HSEsol gives YTiWO5N (No. 33) a volume of 11.4 Å^3/atom.
DFT-r2SCAN predicts that Zr10Al9C16 (zirconium aluminum carbide) (No. 186) has a volume of 12.3 Å^3/atom.
DFT-r2SCAN predicts that Ta2Mo2C3 (tantalum molybdenum carbide) (No. 12) has a volume of 11.9 Å^3/atom.
r2SCAN+rVV10 predicts that CaIn2N2 (R-3m) has a volume of 16.1 Å^3/atom.
DFT-r2SCAN predicts that GdSiBO5 (P21/c) has a volume of 10.8 Å^3/atom.
DFT-r2SCAN predicts that Sr2Bi2CuTi3O12 (C2) has a volume of 12.4 Å^3/atom.
DFT-r2SCAN gives Mg2Fe3GeSi2N8 (No. 1) a volume of 11.1 Å^3/atom.
DFT-r2SCAN predicts that TiFeRuSi (P4/nmm) has a volume of 12.3 Å^3/atom.
DFT-r2SCAN predicts that AlRhO3 (aluminum rhodium oxide) (No. 12) has a volume of 10.6 Å^3/atom.
r2SCAN+U predicts that Lu2CrTaO7 (Imma) has a volume of 11.7 Å^3/atom.
DFT-r2SCAN predicts that Hf2In8C (hafnium indium carbide) (No. 166) has a volume of 23.0 Å^3/atom.
DFT-r2SCAN gives LiTaRe4 intermetallic (No. 216) a volume of 16.1 Å^3/atom.
r2SCAN+rVV10 gives HgZnS2 (mercury zinc sulfide) (No. 122) a volume of 22.2 Å^3/atom.
r2SCAN+rVV10 gives defect chalcopyrite mercury gallium selenide a volume of 25.5 Å^3/atom.
rev-vdW-DF2 gives SO2 (sulphur dioxide) (No. 41) a volume of 17.8 Å^3/atom. In the lab, SO2 (Aea2) shows a volume of 18.45 Å³/atom (143 K, diffraction).
r2SCAN+rVV10 predicts that Sr2HfTaO6 (strontium hafnium tantalum oxide) (No. 14) has a volume of 13.2 Å^3/atom.
DFT-r2SCAN gives Hf2Ti2Al3 intermetallic (No. 191) a volume of 17.6 Å^3/atom.
r2SCAN+D4 gives Ta2Nb2C3S2 (No. 164) a volume of 13.7 Å^3/atom.
r2SCAN+rVV10 gives ScInSe2 (scandium indium selenide) (No. 166) a volume of 25.0 Å^3/atom.
DFT-PBEsol predicts that Ba4SrRh2Pd2Ge4H5F (No. 44) has a volume of 19.5 Å^3/atom.
DFT-r2SCAN gives SrPbTi2S6 (strontium lead titanium sulfide) (No. 11) a volume of 21.5 Å^3/atom.
DFT-r2SCAN gives CuAl3Se (copper aluminum selenide) (No. 164) a volume of 19.2 Å^3/atom.
DFT-r2SCAN gives LiCdZnInTe4 (No. 82) a volume of 32.4 Å^3/atom.
DFT-r2SCAN predicts that NdAsSe (No. 62) has a volume of 24.4 Å^3/atom.
DFT-r2SCAN predicts that Be2PtO3 (beryllium platinum oxide) (No. 131) has a volume of 8.8 Å^3/atom.
DFT-r2SCAN gives ZnSc3N2 (zinc scandium nitride) (No. 194) a volume of 14.3 Å^3/atom.
r2SCAN+rVV10 gives K2PdV2O7 (C2/c) a volume of 15.4 Å^3/atom.
DFT-r2SCAN predicts that LiY2S3 (lithium yttrium sulfide) (No. 12) has a volume of 20.5 Å^3/atom.
DFT-r2SCAN predicts that Zn4P6N12S (No. 217) has a volume of 11.9 Å^3/atom.
DFT-r2SCAN gives HfTaCo intermetallic (No. 127) a volume of 16.3 Å^3/atom.
DFT-r2SCAN gives Si3N4 (silicon nitride) (No. 215) a volume of 9.8 Å^3/atom. In the lab, Si3N4 (P63/m) shows a volume of 10.39 Å³/atom (150 K, diffraction).
r2SCAN+U predicts that NaNiCr(PO4)2 (No. 8) has a volume of 10.8 Å^3/atom.